At the DFT-PBEsol level, tetragonal intermetallic NiCo2CuAl2 [P-4m2] shows a volume of 13.9 A^3/atom.
According to PET-MAD-S 1.6 (machine-learned potential), CsBr2Cl [P4/mmm] has a volume of 48.0 A^3/atom.
According to GFN1-xTB (tight binding), trigonal NbS2 (niobium sulfide) [P-3m1] has a volume of 15.3 A^3/atom.
At the DFT-PBE level, orthorhombic Rb2MnTe2 (rubidium manganese telluride) [Ibam] shows a volume of 41.0 A^3/atom. When Rb2MnTe2 (Ibam) is measured, the volume is 39.08 Å³/atom (diffraction).
At the PBE+D3(BJ) level, Td-WSe2 shows a volume of 20.4 A^3/atom. In experiments on WSe2 (P63/mmc), the volume is 20.15 Å³/atom (diffraction).
At the DFT-PBEsol level, monoclinic Pb2TeSeO6 [Pm] (uniaxial [010] strain of -2%) shows a volume of 16.0 A^3/atom.
According to MACE-MPA-0 (machine-learned potential), tetragonal Sn3CGe2 [I-4m2] (ε_biax = +1.5% in the (001) plane) has a volume of 24.6 A^3/atom.
According to PBE+D3(BJ), BiInSTe2 [R3m] has a volume of 28.7 A^3/atom.
At the GFN1-xTB (tight binding) level, tetragonal Pb5STe4 [I4/mmm] (pressurized to 3 GPa) shows a volume of 27.8 A^3/atom.
At the SevenNet-l3i5 (machine-learned potential) level, NiAs-type MnSe [P63/mmc] shows a volume of 19.2 A^3/atom. In experiments on MnSe (P63mc), the volume is 24.70 Å³/atom (diffraction).
At the DFT-PBEsol level, hexagonal intermetallic YZn5 [P6/mmm] shows a volume of 16.2 A^3/atom. Measurements on YZn5 (P6/mmm) find a volume of 17.00 Å³/atom (diffraction).
According to MACE-MPA-0 (machine-learned potential), monoclinic B3NPAs [Cm] (pressurized to 10 GPa) has a volume of 10.1 A^3/atom.
At the PET-OMAD-S (machine-learned potential) level, tetragonal InGeSbTe4 [I-4m2] shows a volume of 29.9 A^3/atom.
At the SevenNet-0 (machine-learned potential) level, Mg5ZnS6 [C2/m] (-1% uniaxial strain along [100]) shows a volume of 17.5 A^3/atom.
According to DFT-PBE, cubic CsO (cesium oxide) [Fm-3m] (pressurized to 1 GPa) has a volume of 25.5 A^3/atom. In experiments on CsO (Immm) at ambient pressure, the volume is 26.11 Å³/atom (diffraction).
According to DFT-PBE, tetragonal CaVS3 (calcium vanadium sulfide) [P4mm] (NSP calculation) has a volume of 22.6 A^3/atom.
According to DFT-PBE, paraelectric hexagonal YMnO3 (ε_biax = +2% in the (10-10) plane) has a volume of 13.0 A^3/atom. Experimentally, unstrained YMnO3 (P63cm) has a volume of 12.37 Å³/atom (180 K, diffraction).
At the DFT-PBEsol level, rhombohedral PbZnSeTe [R3m] (pressurized to 2 GPa) shows a volume of 24.4 A^3/atom.
At the PET-OMAD-S (machine-learned potential) level, tetragonal intermetallic AgCu11Al4 [P-4m2] shows a volume of 12.3 A^3/atom.
According to PET-OMat-S (machine-learned potential), NiCu [P-6m2] (-1% biaxial strain in the (0001) plane) has a volume of 11.1 A^3/atom.
At the DFT-PBEsol level, trigonal ZrTiVN3 (zirconium titanium vanadium nitride) [P3m1] shows a volume of 9.8 A^3/atom.
At the DFT-PBE level, cubic CaTaSbO6 [F-43m] shows a volume of 13.9 A^3/atom.
According to PET-MAD-S 1.6 (machine-learned potential), orthorhombic InGa2Sb3 (indium gallium antimonide) [Imm2] has a volume of 30.8 A^3/atom.
According to DFT-PBEsol, W5HfCN5 [P3m1] has a volume of 10.6 A^3/atom.
According to DFT-PBEsol, AuBS2 [P3m1] has a volume of 15.7 A^3/atom.
At the DFT-PBE level, NbZrTiO6 [P3m1] shows a volume of 10.4 A^3/atom.
According to DFT (LDA), InSc2N3 [P3m1] has a volume of 14.2 A^3/atom.
According to SevenNet-0 (machine-learned potential), orthorhombic CdTiH3F3 [Pmmm] (uniaxial [010] strain of +1.2%) has a volume of 18.2 A^3/atom.
At the DFT-r2SCAN level, HoB2 [P6/mmm] (+2% biaxial strain in the (0001) plane) shows a volume of 12.2 A^3/atom. As measured, unstrained HoB2 (P6/mmm) has a volume of 11.85 Å³/atom (diffraction).
At the DFT-PBEsol level, WMoO6 [Pmma] (Pmma order with 33% unlike pairs) shows a volume of 13.9 A^3/atom.
According to DFT (LDA), δ-TaN [Fm-3m] has a volume of 10.2 A^3/atom. In experiments on TaN (P6/mmm), the volume is 11.28 Å³/atom (diffraction).
According to PBE+D3(BJ), trigonal Cs2Li2TeSe3 [P3m1] (pressurized to 0.5 GPa) has a volume of 34.1 A^3/atom.